Crystal  Symmetry  Case  Method  Remark  Result  lab value
TiSiC2  P3m1  -  DFT-PBE  -  average volume per atom 11.8 Å^3/atom  -
A15 Cr$_3$Si  -  +2% biaxial strain in the (110) plane  DFT-r2SCAN  -  average volume per atom 11.5 Å^3/atom  unstrained Cr3Si (Pm-3n): volume 11.81 Å³/atom (diffraction)
Mn$_3$AlC  Pm-3m  spins alternating (111) planes  TPSS  -  near-Fermi-level density of states (DOS, window half-width ≈ 0.4 eV) 0.769 states/eV per atom; maximum local spin moment 1.644 μ_B  Mn3AlC (perovskite type, Pm-3m): ordered moment 1.25 μB (for Mn)
cubic SrVO$_3$  Pm-3m  no spin  DFT-PBEsol  -  near-Fermi-level density of states (DOS, window half-width ≈ 0.4 eV) 0.327 states/eV per atom; ΔE with respect to the FM-initialized state 10.74 meV per V atom  -
Ga$_2$BAl$_3$N$_6$  P31m  -  SCAN  -  theoretical min. direct gap 3.829 eV  -
CoZn  P6/mmm  no spin  DFT-PBEsol  -  theoretical bandgap 0.00 eV  -
ordered In$_{0.5}$Ga$_{0.5}$P$_{0.25}$Sb$_{0.75}$  P3m1  -  PET-OMAD-S (machine-learned potential)  -  frequency of the lowest Γ-point optical mode (negative values denote imaginary frequencies) 32.33 1/cm  -
antifluorite Rb$_2$S  Fm-3m  -  SevenNet-0 (machine-learned potential)  -  frequency of the lowest Γ-point optical mode (negative values denote imaginary frequencies) 66.38 1/cm  -
YFeO$_3$  P6$_3$/mmc  +1.5% biaxial strain in the (0001) plane  DFT-r2SCAN  not the ground state  theoretical bandgap 0.23 eV  YFeO3 (Pnma): band gap 2.6 eV (n-type electrode)
Ag$_3$BO$_3$  R-3c  +0.75% biaxial strain in the (0001) plane  DFT-PBE  -  energy difference ΔE with respect to the unstrained lattice 0.261 meV/atom; direction-averaged in-plane stress σ$_{ip}$ (positive for tension) 0.344 GPa  -
HfNb$_2$N$_3$  P-3m1  -  PET-OMAD-S (machine-learned potential)  -  average volume per atom 10.8 Å^3/atom  -
ordered KTa$_{0.5}$Nb$_{0.5}$O$_3$  P4/mmm  -  DFT-PBEsol  without LO-TO splitting  maximum zone-center phonon frequency (no LO-TO splitting) 820 1/cm  -
In2AlP2As  P3m1  at 1.5 GPa  GFN1-xTB (tight binding)  -  average volume per atom 24.2 Å^3/atom  -
ordered Sn$_{0.5}$GeSi$_{1.5}$N$_4$  C2/m  +3.6% uniaxial strain along [100], other dimensions held  DFT-PBEsol  -  frequency of the lowest Γ-point optical mode (negative values denote imaginary frequencies) 102.8 1/cm  -
GaIn2AsSb2  P3m1  -  DFT-PBE  -  Hill-averaged shear modulus G$_H$ 22.79 GPa; Young's modulus E in the Hill approximation 57.95 GPa; elastic constant C$_{11}$ 75.02 GPa; elastic constant C$_{12}$ 28.18 GPa; elastic constant C$_{13}$ 22.24 GPa; elastic constant C$_{33}$ 84.91 GPa  -
SrCuO2  Cmcm  -1% biaxial strain in the (001) plane  DFT-PBE  doubtful  direction-averaged in-plane stress σ$_{ip}$ (positive for tension) -1.861 GPa  -
Ba$_2$SrTi$_3$O$_9$  Cmmm  at 20 GPa  PW91  -  average volume per atom 11.6 Å^3/atom  -
Ba$_2$PbSnO$_6$  P4/mmm  -  DFT-PBEsol  -  ΔH$_f$ -1.98 eV per atom  -
PtCu3  Pm-3m  -  DFT-PBE  -  density ρ 12.35 g/cm3; mean distance to the closest neighbouring atom 2.637 Å; lattice parameter a 3.730 Å; avg. NN distance at the Pt site (12 neighbors) 2.637 Å  a = 3.717 Å (cubic)
Fe6PtNi  P4/mmm  -2.25% biaxial strain in the (110) plane, other dimensions held  EAM (force field)  doubtful: it relaxed to a cell whose proportions differ from the given one's by over 8%  energy difference ΔE with respect to the unstrained lattice 15.48 meV/atom; direction-averaged in-plane stress σ$_{ip}$ (positive for tension) -10.02 GPa  -
YNbCS  R3m  at 1.5 GPa  r2SCAN+rVV10  -  near-Fermi-level density of states (DOS, window half-width ≈ 0.2 eV) 0.245 states/eV per atom; Fermi velocity averaged over the Fermi surface 3.260 10⁵ m/s  -
Ba$_2$SrSn$_3$O$_9$  P-3m1  -  SevenNet-l3i5 (machine-learned potential)  -  average volume per atom 14.4 Å^3/atom  -
Sr$_2$TiNbO$_6$  P4/mmm  -  DFT-PBEsol  -  density ρ 5.515 g/cm3; mean distance to the closest neighbouring atom 2.140 Å; lattice parameter a 5.591 Å; c-axis length 3.968 Å; avg. NN distance at the Ti site (6 neighbors) 1.976 Å  -
ordered Sn$_{0.25}$Si$_{0.75}$O$_2$  P3m1  -  MACE-MPA-0+D3(BJ) (machine-learned potential)  without LO-TO splitting  maximum zone-center phonon frequency (no LO-TO splitting) 1205 1/cm  -